Formula & Space group & Theory & Result & measured \\
\hline
CaMgSb & I4/mmm & HSE06 & E_f -0.82 eV per atom & - \\
roquesite (copper indium sulfide) & - & HSE06 & atomic volume 21.5 Å³/atom & volume = 21.20 Å³/atom (diffraction) \\